First-principles data

CuNiSe2 (P3m1) | SevenNet-l3i5 (machine-learned potential) | E<sub>f</sub>: -0.15 eV/atom
C40 WSi<sub>2</sub>(0001) surface, thickness t = 11.1 Å | r2SCAN+D3(BJ) | workfunction: 4.20 eV; vs experiment: WSi2 (I4/mmm): work function 4.7 eV (300 K)
alpha-GeSe (No. 62), atomically thin sheet, 4 layers thick | WC | electron affinity (EA): 3.76 eV; vs experiment: GeSe (Pnma): electron affinity 4.27 eV (ionisation energy less the band gap)
Ge<sub>2</sub>SeTe (No. 11), atomically thin sheet, 2 layers thick | HSE06@PBE | valence band maximum below the vacuum level: 4.32 eV
2H-WTe<sub>2</sub> (No. 194), atomically thin sheet, 2 layers thick | rVV10 | calculated direct band gap: 0.955 eV
ZnLa<sub>2</sub>O<sub>4</sub> (No. 139) | DFT-PBEsol (remark: doubtful) | directionally averaged hole effective mass (harmonic mean): 0.671 m₀
Fe<sub>3</sub>Co<sub>2</sub>Ni (No. 65) | MACE-MPA-0 (machine-learned potential) (remark: doubtful: it relaxed to a cell whose proportions differ from the given one's by over 8%) | Hill shear modulus: 80.03 GPa | E<sub>VRH</sub>: 210.9 GPa | isotropic Poisson ratio (VRH): 0.318 | polycrystalline longitudinal sound velocity: 6.063 km s⁻¹ | polycrystalline transverse sound velocity: 3.134 km s⁻¹ | elastic Debye temperature θ<sub>D</sub>: 460.3 K
NaYS<sub>2</sub>(11-20) surface (No. 166), thickness t = 3.9 Å | DFT-PBE (remark: doubtful: it includes the strain energy of another functional's geometry) | surface energy σ: 0.64 J/m²
InGaZnO4 (R3m), neutral O vacancy (next to 1 Ga and 3 Zn), 28-atom cell, from the pure elements | DFT-PBEsol | formation energy E<sub>f</sub>: 4.35 eV
Al<sub>2</sub>PSb(11-20) surface (No. 160), thickness t = 4.1 Å | SCAN | calculated direct band gap: 2.146 eV
NbW<sub>2</sub>Mo<sub>2</sub>C<sub>5</sub> (No. 156), Mn dopant on a W site (site 2 of 2), site fraction 1/8 | PET-OMat-S (machine-learned potential) | substitution energy: 1.21 eV
R8 Ge, neutral vacancy (site 2 of 2), 32 atoms per supercell | DFT-r2SCAN | near-Fermi-level density of states (DOS, window half-width ≈ 0.4 eV): 0.195 states/eV per atom
SnSi<sub>7</sub> (No. 156), In dopant on a Si site (site 1 of 7), site fraction 1/28 | DFT-r2SCAN | a: 3.936 angstrom | length of lattice vector c: 13.17 angstrom | avg. dopant–NN distance (4 neighbors): 2.534 angstrom | ΔV<sub>atom</sub>/V<sub>atom</sub>: 1.670 %
IrCo<sub>2</sub>Ni, film, in (100) orientation,, thickness ≈ 10 Å, indexed as {100} in the underlying tetragonal cell | RPBE | total magnetic moment per atom: 1.18 μ_B/atom
NaSbSeTe (R3m), (11-20) surface, 8.4 Å film | PBE+D3(BJ) | calculated energy band gap: 0.98 eV
LaB<sub>6</sub>(111) surface (No. 221), thickness t = 4.8 Å | PW91 | calculated direct band gap: 0.355 eV
Hf<sub>3</sub>C<sub>2</sub>N(001) surface (No. 71), thickness t = 19.4 Å | DFT-PBEsol | near-Fermi-level density of states (DOS, window half-width ≈ 0.2 eV): 0.255 states/eV per atom
Mn<sub>4</sub>Se<sub>3</sub>Te (No. 38), atomically thin sheet, 1 layer thick | DFT (LDA) | total magnetic moment per atom: 0.73 μ_B/atom
Hf<sub>2</sub>Zr<sub>2</sub>Si<sub>4</sub>Se<sub>3</sub>S (No. 107) | PET-OMAD-S (machine-learned potential) | volume per atom: 17.4 Å³ per atom
MgCdZn<sub>2</sub>O<sub>4</sub> (No. 38) | DFT-PBEsol | directionally averaged hole effective mass (harmonic mean): 0.481 m₀ | Hill shear modulus: 27.31 GPa | E<sub>VRH</sub>: 75.86 GPa | highest Γ-point phonon frequency of the simulation cell: 572.1 cm-1 | mixing energy relative to MgZnO<sub>2</sub> and CdZnO<sub>2</sub> in the Cmmm structure: 14.41 meV/atom | isotropic Poisson ratio (VRH): 0.389
3C-GaP, neutral P vacancy, 32 atoms per supercell | DFT-r2SCAN | net spin magnetization integrated over the cell: 0.995 μB | largest local spin magnetic moment μ<sub>spin</sub>: 0.064 μB
WMoTe4 (Pmma) | rSCAN (remark: doubtful: it includes the strain energy of another functional's geometry) | E<sub>f</sub>: -0.21 eV/atom
BiSbSe<sub>2</sub>Te (No. 10), atomically thin sheet, 2 layers thick | PBE+D3(BJ) | directionally averaged hole effective mass (harmonic mean): 0.321 m₀
CsKMnH<sub>6</sub> (No. 216), neutral K vacancy, 36 atoms per supercell | DFT-PBEsol | average outward relaxation of the first-neighbor shell around the defect: 0.418 angstrom | maximum change in position of a host atom: 0.420 angstrom